Computed values

| Formula | Symmetry | Case | expt. | Functional | Remark | Result |
|---|---|---|---|---|---|---|
| Hf2TiTe6 | No. 164 | - | - | r2SCAN+D3(BJ) | - | density ρ 7.355 g/cm^3; avg. NN distance rNN 2.840 Å; lattice constant a 3.906 Å; cell length c 20.00 Å; mean distance d_avg of the 3 nearest atoms from the Te site 2.840 Å |
| WGeO4 | No. 198 | - | - | r²SCAN | - | density ρ 5.536 g/cm^3; avg. NN distance rNN 1.809 Å; lattice constant a 7.272 Å; shortest interatomic distance involving W 1.745 Å |
| MoTi2VO8 | Cmm2 | - | - | GGA-PBE | - | density ρ 4.755 g/cm^3; avg. NN distance rNN 1.913 Å; lattice constant a 6.575 Å; length of lattice vector b 6.619 Å; cell length c 5.948 Å; mean distance d_avg of the 6 nearest atoms from the Mo site 1.988 Å |
| rock-salt PbS | - | - | density = 7.5 g/cm³ (cubic), a = 5.94 Å (300 K) | r²SCAN | - | density ρ 7.455 g/cm^3; avg. NN distance rNN 2.987 Å; lattice constant a 5.974 Å; mean distance d_avg of the 6 nearest atoms from the Pb site 2.987 Å |
| NiRu | No. 123 | - | - | GGA-PBEsol | - | density ρ 11.12 g/cm^3; avg. NN distance rNN 2.564 Å; lattice constant a 2.566 Å; cell length c 3.623 Å; mean distance d_avg of the 12 nearest atoms from the Ru site 2.564 Å |
| Li3P | P6/mmm | - | Li3P (Na3As type, P63/mmc): density = 1.43 g/cm³ (298 K) | GGA-PBEsol | - | density ρ 1.107 g/cm^3; avg. NN distance rNN 2.441 Å; lattice constant a 4.351 Å; cell length c 4.738 Å; mean distance d_avg of the 8 nearest atoms from the P site 2.476 Å |
| wurtzite AlP | - | - | AlP (F-43m): density = 2.42 g/cm³ | GGA-PBE | - | density ρ 2.307 g/cm^3; avg. NN distance rNN 2.381 Å; lattice constant a 3.886 Å; cell length c 6.379 Å; mean distance d_avg of the 4 nearest atoms from the P site 2.384 Å |
| VFe2Sn | No. 225 | - | a = 5.959 Å (diffraction) | GGA-PBE | not the ground state; doubtful | density ρ 8.701 g/cm^3; avg. NN distance rNN 2.593 Å; lattice constant a 5.989 Å; mean distance d_avg of the 8 nearest atoms from the Fe site 2.593 Å |
| FeGa2Se4 | No. 121 | - | - | GGA-PBE | - | density ρ 4.863 g/cm^3; avg. NN distance rNN 2.439 Å; lattice constant a 5.513 Å; cell length c 11.48 Å; mean distance d_avg of the 4 nearest atoms from the Fe site 2.429 Å |
| AlMoN2 | P-3m1 | - | - | GGA-PBEsol | - | density ρ 6.881 g/cm^3; avg. NN distance rNN 2.054 Å; lattice constant a 2.825 Å; cell length c 5.272 Å; mean distance d_avg of the 6 nearest atoms from the Al site 2.007 Å |
| Ga4Al2P3Bi3 | No. 115 | - | - | GGA-PBE | - | density ρ 5.494 g/cm^3; avg. NN distance rNN 2.526 Å; lattice constant a 4.201 Å; cell length c 18.03 Å; mean distance d_avg of the 4 nearest atoms from the Bi site 2.708 Å |
| La2FeSiO6 | P-1 | - | - | GGA-PBE | not the ground state | density ρ 6.525 g/cm^3; avg. NN distance rNN 1.956 Å; lattice constant a 5.391 Å; length of lattice vector b 5.410 Å; cell length c 5.480 Å; mean distance d_avg of the 6 nearest atoms from the Fe site 2.119 Å |
| Hg2Ge | Fm-3m | - | - | GGA-PBEsol | - | density ρ 11.03 g/cm^3; avg. NN distance rNN 2.851 Å; lattice constant a 6.583 Å; mean distance d_avg of the 4 nearest atoms from the Hg site 2.851 Å |
| ordered ZnS0.5Se0.5 | No. 156 | - | - | GGA-PBE | - | density ρ 4.587 g/cm^3; avg. NN distance rNN 2.391 Å; lattice constant a 3.948 Å; cell length c 6.484 Å; mean distance d_avg of the 4 nearest atoms from the Zn site 2.423 Å |
| InB5N5Sb | No. 156 | - | - | rVV10 | - | density ρ 5.294 g/cm^3; avg. NN distance rNN 1.644 Å; lattice constant a 2.793 Å; cell length c 16.74 Å; B-site bond distance averaged over the first neighbor shell 1.652 Å |
| Zr5SiN8 | No. 82 | - | - | GGA-PBE | - | density ρ 5.201 g/cm^3; avg. NN distance rNN 1.938 Å; lattice constant a 7.505 Å; cell length c 6.759 Å; mean distance d_avg of the 4 nearest atoms from the Zr site 2.121 Å |
| Zn2Cd2O3S | No. 123 | - | - | GGA-PBEsol | - | density ρ 6.816 g/cm^3; avg. NN distance rNN 2.195 Å; lattice constant a 3.336 Å; cell length c 9.540 Å; mean distance d_avg of the 6 nearest atoms from the Zn site 2.367 Å |
| Mn3Ag2Al5 | No. 123 | - | - | GGA-PBEsol | - | density ρ 6.092 g/cm^3; avg. NN distance rNN 2.631 Å; lattice constant a 2.787 Å; mean distance d_avg of the 12 nearest atoms from the Al site 2.715 Å |
| Ag2Au2TeSe | No. 38 | - | - | GGA-PBE | - | density ρ 8.606 g/cm^3; avg. NN distance rNN 2.600 Å; lattice constant a 8.073 Å; length of lattice vector b 4.614 Å; cell length c 8.456 Å; mean distance d_avg of the 4 nearest atoms from the Te site 2.722 Å |
| Y2Mn2O7 | No. 227 | opposite spins on successive (001) layers | - | GGA-PBEsol | - | density ρ 5.556 g/cm^3; avg. NN distance rNN 1.965 Å |
| K2AgNbS4 | No. 70 | - | a = 5.913, b = 13.201, c = 22.645 Å (diffraction, on the paper's own axes) | r²SCAN | - | density ρ 3.027 g/cm^3; avg. NN distance rNN 2.589 Å; lattice constant a 5.917 Å; length of lattice vector b 13.29 Å; cell length c 22.73 Å; mean distance d_avg of the 4 nearest atoms from the Nb site 2.292 Å |
| PbSiGe2 | No. 156 | - | - | GGA-PBEsol | - | density ρ 6.077 g/cm^3; avg. NN distance rNN 2.492 Å; lattice constant a 4.163 Å; cell length c 13.86 Å; mean distance d_avg of the 4 nearest atoms from the Pb site 2.653 Å |
| K4RuIrO6 | No. 5 | - | - | GGA-PBE | - | density ρ 5.247 g/cm^3; avg. NN distance rNN 2.220 Å; lattice constant a 5.777 Å; length of lattice vector b 9.997 Å; cell length c 6.305 Å; conventional unit-cell parameter β 108.4 degrees |
| Mg2HfGeO6 | No. 146 | - | - | GGA-PBE | - | density ρ 6.058 g/cm^3; avg. NN distance rNN 1.979 Å; lattice constant a 5.182 Å; cell length c 13.99 Å; mean distance d_avg of the 6 nearest atoms from the Hf site 2.099 Å |
| Li2TaNbO6 | No. 25 | - | - | r²SCAN | - | density ρ 5.168 g/cm^3; avg. NN distance rNN 1.884 Å; lattice constant a 3.877 Å; length of lattice vector b 5.491 Å; cell length c 5.791 Å; Li-site bond distance averaged over the first neighbor shell 2.638 Å |
| BaSrTi2O6 | P4/mmm | - | - | GGA-PBE | - | density ρ 5.461 g/cm^3; avg. NN distance rNN 2.156 Å; lattice constant a 5.640 Å; cell length c 3.983 Å; mean distance d_avg of the 6 nearest atoms from the Ti site 1.993 Å |
| CsLiTa2O6 | No. 225 | - | - | GGA-PBE | - | density ρ 7.481 g/cm^3; avg. NN distance rNN 2.192 Å; lattice constant a 8.096 Å; mean distance d_avg of the 12 nearest atoms from the Cs site 2.863 Å |
| AgNbS3 | No. 146 | R3 atomic arrangement with 50% mixed pairs | - | GGA-PBEsol | - | density ρ 5.025 g/cm^3; avg. NN distance rNN 2.395 Å; lattice constant a 6.230 Å; cell length c 35.04 Å |
| LaSbTe3 | P21/m | - | - | GGA-PBE | - | density ρ 6.374 g/cm^3; avg. NN distance rNN 2.915 Å; lattice constant a 6.145 Å; length of lattice vector b 7.598 Å; cell length c 7.443 Å; conventional unit-cell parameter β 105.2 degrees |
| PrFe2GaSn | No. 107 | - | - | DFT-LDA | - | density ρ 8.200 g/cm^3; avg. NN distance rNN 2.538 Å; lattice constant a 3.994 Å; cell length c 11.20 Å; mean distance d_avg of the 4 nearest atoms from the Sn site 2.516 Å |
| AlInN2 | R-3m | - | - | GGA-PBEsol | - | density ρ 6.763 g/cm^3; avg. NN distance rNN 2.139 Å; lattice constant a 3.075 Å; cell length c 15.27 Å; mean distance d_avg of the 6 nearest atoms from the Al site 2.090 Å |
| LiAgFe2O4 | No. 10 | - | - | GGA-PBE | - | density ρ 4.925 g/cm^3; avg. NN distance rNN 1.975 Å; lattice constant a 5.318 Å; length of lattice vector b 3.059 Å; cell length c 6.291 Å; conventional unit-cell parameter β 106.9 degrees |